| Crystal | Symmetry | System | expt. | Functional | Remark | V/N [Å³/atom] |
|---|---|---|---|---|---|---|
| C40 vanadium disilicide | - | [0001] axis strained uniaxially by -2% | unstrained VSi2 (P6422): volume 12.82 Å³/atom (diffraction) | DFT (r2SCAN) | - | 12.3 |
| MgHgZn2O4 | I-42m, No. 121 | - | - | DFT-PBEsol | - | 13.0 |
| Ca3CuN2O | P4/mmm, No. 123 | - | - | SevenNet-l3i5 (machine-learned potential) | - | 15.4 |
| YRu2GaC | Cmcm | - | - | DFT-PBEsol | - | 15.3 |
| In2WO6 | C2/m, No. 12 | - | - | DFT-PBEsol | - | 12.4 |
| Si5Ge6C | Pm, No. 6 | pressure: 6 GPa | - | DFT-PBEsol | - | 18.4 |
| Ca3Sc2O6 | I4/mmm, No. 139 | - | - | hybrid DFT (HSE06) | - | 13.8 |
| BaSrIrMg | R3m, No. 160 | +1.2% isotropic strain within the (0001) plane | - | MACE-MPA-0 (machine-learned potential) | - | 37.3 |
| PtMoO4 | P-1, No. 2 | - | - | DFT-PBEsol | - | 10.8 |
| CdTi2Mo | P4/mmm, No. 123 | - | - | vdW-DF-C09 | - | 16.8 |
| Ta5Cr4 | I4/mmm, No. 139 | -3% isotropic strain within the (110) plane | - | SevenNet-l3i5 (machine-learned potential) | - | 15.1 |
| Mn4As3 | C2/m | - | - | DFT (r2SCAN) | not the ground state; doubtful | 17.1 |
| InAl4As4Sb | I-4m2 | at 8 GPa | - | DFT (LDA) | - | 22.2 |
| TiPdNiAl | P-6m2, No. 187 | -1% isotropic strain within the (10-10) plane | - | EAM (force field) | - | 16.1 |
| CoPt6Sn | P4/mmm | -1% biaxial strain in the (001) plane | - | DFT (r2SCAN) | - | 15.4 |
| Cu3BiS4 | P-43m, No. 215 | - | - | DFT-PBEsol | - | 19.7 |